DFT results

In the lab, Cl3NY2 (C2/m) shows a volume of 21.86 Å³/atom (diffraction). With DFT (PBE), we obtain for monoclinic Cl3NY2 (C2/c) an average volume per atom of 22.3 Å3/atom.

Calculations on hexagonal Ba3NSn (P6_3/mmc) with r²SCAN+rVV10 yield a computed bandgap energy of 0.00 eV.

With r2SCAN meta-GGA, we obtain for tetragonal Co4F12Rb3 (P4/mmm) a site magnetic moment (max.) of 2.83 μ_B and a magnetization of 0.00 T.

With r2SCAN meta-GGA, we obtain for Ca2HgTeO6 (P21) (no spin) an E_f of -1.98 eV/atom.

When As2S3 (phase not stated) is measured, the smallest direct gap is 2.8 eV (single crystal, absorption). With HSE06 hybrid DFT, we obtain for hexagonal As2S3 (P6_3cm) a computed minimum direct band gap of 2.82 eV.

Calculations on orthorhombic BaNO2Ta (Pmc2_1) with r2SCAN meta-GGA yield an average volume per atom of 14.1 Å3/atom.

With r²SCAN+U, we obtain for cubic CoF7Li4 (F-43m) a site magnetic moment (max.) of 3.19 μ_B, a magnetization of 0.00 T and an energy of the lowest non-ferromagnetic order relative to the ferromagnetic state of -2 meV per magnetic atom.

With r²SCAN+rVV10, we obtain for tetragonal CrF6Hf (I4/mmm) a site magnetic moment (max.) of 3.14 μ_B, a magnetization of 0.00 T and an energy of the lowest non-ferromagnetic order relative to the ferromagnetic state of -1 meV per magnetic atom.

Calculations on SiCH5Br (Cmc21) with r²SCAN+D4 yield a theoretical density of 1.68 g/cm^3 and a signed distance to the hull of all other phases (positive above) of 28 meV atom⁻¹.

Calculations on rhombohedral GaH3Rb2 (R3m) with r2SCAN meta-GGA yield an average volume per atom of 25.1 Å3/atom.

Calculations on hexagonal Be2Cu3Mn4Ni3 (P-6m2) with r2SCAN meta-GGA yield a site magnetic moment (max.) of 3.90 μ_B, a magnetization of 0.00 T, a magnitude of the spin polarization at the Fermi level of 0.0 % and an energy of the lowest non-ferromagnetic order relative to the ferromagnetic state of -81 meV per magnetic atom.

Calculations on RbAu (Cmcm) with DFT (PBE) yield a magnetic moment per atom of 0.00 Bohr magnetons per atom.

Calculations on orthorhombic PRu (Pnma) with DFT (PBE) yield a bulk modulus B_0 of 202 GPa.

With HSE06 hybrid DFT, we obtain for orthorhombic K2PtSe2 (Immm) an average volume per atom of 27.4 Å3/atom.

With r2SCAN meta-GGA, we obtain for rhombohedral AgS2Sc (R3m) (no spin) a theoretical density of 4.21 g/cm^3 and a cohesive energy of 4.61 eV/atom.

Calculations on WOBr4 (I4) with DFT (PBE) yield an average volume per atom of 33.1 Å3/atom.

Experimentally, Cs2CuF6 (Fm-3m) has a volume of 19.41 Å³/atom (diffraction). With HSE06 hybrid DFT, we obtain for tetragonal Cs2CuF6 (I4/mmm) an average volume per atom of 20.7 Å3/atom.

With r²SCAN+U+rVV10, we obtain for monoclinic Cl4CrNa2 (P2_1/c) a site magnetic moment (max.) of 3.45 μ_B, a magnetization of 0.00 T and an energy of the lowest non-ferromagnetic order relative to the ferromagnetic state of -2 meV per magnetic atom.

With r²SCAN+rVV10, we obtain for orthorhombic InLi3Si2Zn (Pmm2) a theoretical density of 3.73 g/cm^3, a signed distance to the hull of all other phases (positive above) of 55 meV atom⁻¹ and a cohesive energy of 2.91 eV/atom.

With r²SCAN+U, we obtain for triclinic Mn2MoO6W (P1) a theoretical density of 6.95 g/cm^3.

Calculations on rutile F2Mn with spin-polarised G₀W₀@HSE06 (with PBE+U's spin-orbit coupling added) yield an energy separation between spin-up and spin-down conduction band minima from one-shot GW on HSE06 with spin-orbit interaction of 0.00 eV, a fundamental gap from one-shot GW on top of HSE06 including spin–orbit effects of 7.22 eV and an E(lowest empty d) − E_CBM (G₀W₀/HSE06 + SOC) of 2.71 eV.

In experiments on MgO6Sb2 (P42/mnm), the optical gap is 4.3 eV (powder, optical). In experiments on MgO6Sb2 (bystromite, P42/mnm), the density is 5.7 g/cm³ (natural mineral). Calculations on trigonal MgO6Sb2 (P-31m) with HSE06 hybrid DFT yield a computed minimum direct band gap of 4.47 eV, a theoretical density of 5.74 g/cm^3 and a signed distance to the hull of all other phases (positive above) of 66 meV atom⁻¹.

Calculations on tetragonal H3MgNi2 (I4/mmm) with r2SCAN meta-GGA yield a H s partial density of states at the Fermi level of 0.031 per eV per atom of any kind.

With r2SCAN meta-GGA, we obtain for cubic Cd3MnS4 (P-43m) a magnetic moment per atom of 0.00 Bohr magnetons per atom.